Simulation summary

CoRuSi4 (P4/mmm, no. 123)
functional: LDA
density: 5.668 g/cm³
mean distance to the nearest neighbour: 2.301 Å
mean distance from Co to its 8 nearest neighbours: 2.274 Å
mean distance from Ru to its 8 nearest neighbours: 2.440 Å

Hf6C5(110) (C2/m, no. 12), film thickness 14.1 Å
functional: r²SCAN
remark: doubtful: it includes the strain energy of another functional's geometry
surface energy: 2.92 J/m²

L12 Ag3Au (Pm-3m, no. 221)
functional: RPBE
formation energy: -0.04 eV per atom

HfZrSe2Te2 (Pm), sheet, 2 layers
functional: rev-vdW-DF2
computed band gap: 0.00 eV

wurtzite InSb(11-20), film thickness 6.9 Å
functional: HSE03
ionization potential: 5.21 eV
lab value: InSb (F-43m): ionisation energy 4.77 eV

TaWN2(11-20) (P-6m2, no. 187), film thickness 5.8 Å
functional: GGA-PBE
density of states within about 0.2 eV of the Fermi level: 0.580 states/eV per atom

PdAl2, film, in (111) orientation,, thickness ~14 Å, Cd replacing the outermost Al atoms
functional: GGA-PBE
remark: doubtful
density of states within about 0.2 eV of the Fermi level: 0.456 states/eV per atom

BN (P-6m2, no. 187), isolated sheet, 1-layer slab
functional: LDA
computed band gap: 4.51 eV
lab value: BN (P-6m2): optical gap 6.1 eV (film, 1 layer, 10 K, deep-UV reflectance and photoluminescence)

BaPbNb2O6 (P4/mmm, no. 123), neutral O vacancy (site 2 of 2), supercell size: 30 atoms
functional: r²SCAN
density of states within about 0.4 eV of the Fermi level: 0.300 states/eV per atom

chalcopyrite CdGeAs2(110), film thickness 12.6 Å
functional: LDA
electron affinity: 4.42 eV

TiNbCuAl5 (P4/mmm, no. 123), Ta-on-Nb substitution, 1 of 4 replaced
functional: GGA-PBEsol
substitution energy: 0.33 eV

CuSnO2 (P4mm), sheet, 2 layers
functional: LDA
remark: doubtful
work function: 5.50 eV

GaAl2P3(100) (I-4m2, no. 119), film thickness 3.9 Å
functional: r²SCAN
computed smallest direct gap: 2.641 eV

AlOF (Pmmn, no. 59), isolated sheet, 2 layers thick
functional: PET-OMat-S+D3(BJ) (machine-learned potential)
cleavage energy: 0.38 J/m²

zinc-blende InP (F-43m), (110) surface, 6.2 Å film
functional: HSE06@PBE
ionization potential: 5.58 eV
lab value: ionisation energy 5.68 eV (single crystal, (110) face, photoelectric threshold)

MnP-type PtGe (Pnma), (100) surface, 8.6 Å film
functional: GGA-PBEsol
mean distance to the nearest neighbour: 2.476 Å
distance between the film's outermost nuclei: 7.686 Å
shortest distance between two atoms: 2.442 Å